With PET-MAD-S 1.6 (machine-learned potential), we obtain for Rb₄PtPdC₄ (#164) (-1.5% (0001) biaxial strain) (remark: without LO-TO splitting) a highest-frequency Γ mode without LO–TO splitting of 1809 1/cm. With PET-OMat-S (machine-learned potential), we obtain for ordered Sn₁.₅Ge₁.₅N₄ (#146) (-2.4% (0001) biaxial strain) an elastic strain energy of 11.55 meV/atom and a half-trace of the in-plane stress tensor (compression negative) of -5.763 GPa. Calculations on GeSb₂S₄ (#119) with r2SCAN yield a density of 4.588 g/cc, a nearest-neighbor distance averaged over all atoms of 2.699 Å, a lattice parameter along the a axis of 5.455 Å, a c-axis lattice parameter of 10.81 Å and an avg. 1NN shell distance (S site) of 2.719 Å. With optB88-vdW, we obtain for ordered Ge₂.₅Sn₀.₅N₄ (#82) a me* of 0.17 m_e. Calculations on SbVS₄ (#187) (NSP calculation) with PBE+D3(BJ) yield an atomic volume of 18.9 A^3/atom. Calculations on CdPb₃Cu₂O₆ (#99) with r2SCAN yield a total magnetic moment per atom of 0.03 μ_B/atom. Calculations on InCuO (#12) with SevenNet-l3i5 (machine-learned potential) yield a lowest optical phonon frequency at Γ (imaginary shown as negative) of -87.75 1/cm. Calculations on Na₆PBi (#187) with PBEsol (remark: doubtful) yield a G_VRH of 9.87 GPa, a polycrystalline Young's modulus (Hill) of 25.71 GPa, an elastic stiffness coefficient c11 of 37.25 GPa, an elastic stiffness coefficient c12 of 23.32 GPa, an elastic stiffness coefficient c13 of 5.36 GPa and an elastic stiffness coefficient c33 of 52.86 GPa. Calculations on Cd₂SnZnO₄ (#38) with PBE+D3(BJ) yield a lowest optical phonon frequency at Γ (imaginary shown as negative) of 47.41 1/cm, a mean clamped-ion dielectric constant of 8.012 and a zero-frequency electronic refractive index (directional average) of 2.831. Calculations on L12 YPd₃ (#221) with r2SCAN yield a B0 of 139 GPa. When unstrained SiO2 (P42/mnm) is measured, the optical gap is 8.75 eV (single crystal, 290 K, optical absorption threshold). Calculations on SiO2 (Fd-3m) (+0.5% biaxial strain in the (111) plane) with PBEsol yield a calculated min. direct gap of 5.450 eV. Calculations on In₂GaAlN₄ (#156) (-1% (0001) biaxial strain) with PBEsol yield a strain perpendicular to the (0001) plane of 0.633 %. Calculations on CoNi2Si6 (Immm) with PBEsol yield an electronic density of states near the Fermi level (within about 0.2 eV) of 0.133 states/eV per atom. In experiments on Cr3Te4 (monoclinic, C2/m), the saturation moment per atom is 0.986 μB. Calculations on monoclinic Cr₃Te₄ (ferromagnetic configuration) with optB88-vdW yield a total magnetic moment per atom of 1.38 μ_B/atom. Calculations on NaMoS₃ (#221) with PET-MAD-S 1.6 (machine-learned potential) yield an atomic volume of 21.3 A^3/atom. Calculations on ordered HfS₁.₅Se₀.₅ (#156) with PBE+D3(BJ) yield a density of 6.540 g/cc, a nearest-neighbor distance averaged over all atoms of 2.558 Å, a lattice parameter along the a axis of 3.631 Å, a c-axis lattice parameter of 11.84 Å and a mean distance d_avg of the 6 nearest atoms from the Hf site of 2.569 Å. Calculations on Sr₂TiSnO₆ (#87) (under uniaxial strain of +1.5% in the [001] direction) with PBEsol yield an elastic strain energy of 1.996 meV/atom and a uniaxial stress σ (positive in tension) of 3.513 GPa. With PBE0, we obtain for Pt3S2Se4 (C2/m) (-2.4% biaxial strain in the (001) plane) a calculated min. direct gap of 0.625 eV. With PBEsol, we obtain for Co₂NCl (#156) (at the lattice parameters of Co₂NBr) (remark: doubtful) a total magnetic moment per atom of 0.27 μ_B/atom. Experimentally, GaP (F-43m) has a volume of 20.24 Å³/atom (diffraction). Calculations on GaP (P4/mmm) with PBEsol yield an atomic volume of 15.8 A^3/atom. With PBEsol, we obtain for HfSnGe2O8 (Cmm2) a distance from O to its farthest first-shell neighbor of 2.080 Å. Calculations on copper dioxide (CuO₂) (#227) with PBE (remark: doubtful) yield a ΔHf of -0.05 eV/atom. Calculations on PbZn₂PSb (#99) with PBE yield an atomic volume of 26.0 A^3/atom. Calculations on LaMnRuSi2 (I-4m2) (+3% uniaxial strain along [100]) with SevenNet-l3i5 (machine-learned potential) yield an atomic volume of 17.8 A^3/atom.